How well do first-principles methods describe hexagonal Tb(OH)3?

Volume
- calculated, DFT-PBEsol: 8.568 Å³/atom
- calculated, MACE-MPA-0 (machine-learned potential): 8.996 Å³/atom
- calculated, DFT (r2SCAN): 8.67 Å³/atom
- expt.: 8.86 Å³/atom (diffraction)

Net moment
- calculated, hybrid DFT (HSE06): 0.857 μB/atom
- calculated, DFT (r2SCAN): 0.857 μB/atom
- calculated, DFT-PBEsol: 0.857 μB/atom
- expt.: 1.286 μB (saturation moment per atom, single crystal, along c, saturation magnetization in fields up to 14 kG)
- expt.: 1.29 μB/atom (along c, by magnetisation measurements, on a single crystal)

Lattice constant c
- calculated, DFT-PBEsol: 3.508 Å
- expt.: 3.601 Å (hexagonal)
- expt.: 3.603 Å
- expt.: 3.57 Å (hexagonal)
- expt.: 3.6 Å (diffraction)

Density
- calculated, DFT (r2SCAN): 5.74 g/cm³
- calculated, DFT-PBEsol: 5.813 g/cm³
- expt.: 5.72 g/cm³

Lattice constant a
- calculated, DFT-PBEsol: 6.284 Å
- expt.: 6.28 Å (hexagonal)